First-principles data

[r2SCAN+rVV10] AgCrS2 [R3m], +2% uniaxial strain along [0001]: total magnetic moment per atom = 0.8 μB per atom
[r2SCAN meta-GGA] hexagonal MnPtGa: total magnetic moment per atom = 1.4 μB per atom; vs experimental value: saturation moment per atom = 1.05 μB (Ni2In type, powder, magnetometry)
[r2SCAN meta-GGA] CuZnCr4O8 [F-43m]: total magnetic moment per atom = 0.8 μB per atom
[PBE+rVV10L] Mn2As [P4/nmm], ferromagnetic order: total magnetic moment per atom = 1.6 μB per atom
[DFT (PBE)] NdLa [R-3m], ε_biax = +0.75% in the (0001) plane: total magnetic moment per atom = 2.1 μB per atom
[RPBE] LaVZn2 [P4/mmm] (remark: not the ground state): total magnetic moment per atom = 0.5 μB per atom
[r2SCAN meta-GGA] AuMnSb [I-4m2]: total magnetic moment per atom = 0.0 μB per atom
[revPBE] B2 CoAl, constrained to the CoFe lattice: total magnetic moment per atom = 0.0 μB per atom
[BLYP] PtPdNi2 [C2/m], -1% [100] uniaxial strain: total magnetic moment per atom = 0.5 μB per atom
[PBE+D3(BJ)] TaReSSe3 [P3m1]: total magnetic moment per atom = 0.0 μB per atom
[DFT-LDA] Fe3Pt2 [P4/mmm], ferromagnetic order: total magnetic moment per atom = 1.8 μB per atom
[optB86b-vdW] Ba2ZrVS6 [P-3m1]: total magnetic moment per atom = 0.0 μB per atom
[DFT (PBEsol)] Mn2Pd3Ag3 [I4mm], +1.5% [001] uniaxial strain: total magnetic moment per atom = 1.1 μB per atom
[DFT-LDA] FeCo2Ni [P4/mmm], -1% uniaxial strain along [100]: total magnetic moment per atom = 1.5 μB per atom
[PBE+rVV10L] Mn6IrFeN2 [Fm-3m]: total magnetic moment per atom = 0.5 μB per atom
[DFT (PBEsol)] PtReTe4 [P2/m]: total magnetic moment per atom = 0.1 μB per atom
[HSE06 hybrid DFT] ordered MnS0.5Te0.5 [P3m1]: total magnetic moment per atom = 0.0 μB per atom
[r2SCAN meta-GGA] CoCu2 [Fm-3m]: total magnetic moment per atom = 0.7 μB per atom
[PBEsol+U] MnHfO3 [R3c]: total magnetic moment per atom = 0.0 μB per atom
[DFT (PBE)] Sr2TiMnO6 [P4/mmm]: total magnetic moment per atom = 0.3 μB per atom
[WC] WVO4 [Cmmm]: total magnetic moment per atom = 0.3 μB per atom
[PBE+U] Gd2Mn3Sb4S12 [Cm]: total magnetic moment per atom = 0.4 μB per atom
[DFT (PBE)] Ni [Fm-3m], -0.75% [110] uniaxial strain: total magnetic moment per atom = 0.7 μB per atom; vs experimental value: unstrained Ni (Fm-3m): saturation moment per atom = 0.6 μB (bulk)
[HSE06 hybrid DFT] CoPtBr4, 2D sheet: total magnetic moment per atom = 0.8 μB per atom
[r2SCAN meta-GGA] Mg2RuMnO6 [P21/c]: total magnetic moment per atom = 0.1 μB per atom
[DFT (PBEsol)] VP2O7 [P21/c], ε_biax = -2.4% in the (001) plane: total magnetic moment per atom = 0.1 μB per atom
[rSCAN] CdMnSe2 [P3m1]: total magnetic moment per atom = 1.2 μB per atom
[DFT (PBE)] Co3Ag2Cu [P3m1], +0.8% biaxial strain in the (0001) plane: total magnetic moment per atom = 0.8 μB per atom
[rVV10] CdCl2-type CoCl2 [R-3m], -1.6% [11-20] uniaxial strain: total magnetic moment per atom = 1.0 μB per atom
[DFT (PBE)] antiperovskite Co4N, +1.12% [001]/[110] shear strain: total magnetic moment per atom = 1.3 μB per atom
[r2SCAN meta-GGA] W3Mo3Co7 [R3m]: total magnetic moment per atom = 0.9 μB per atom
[rev-vdW-DF2] MnZrO2Br2 [Pmm2]: total magnetic moment per atom = 0.0 μB per atom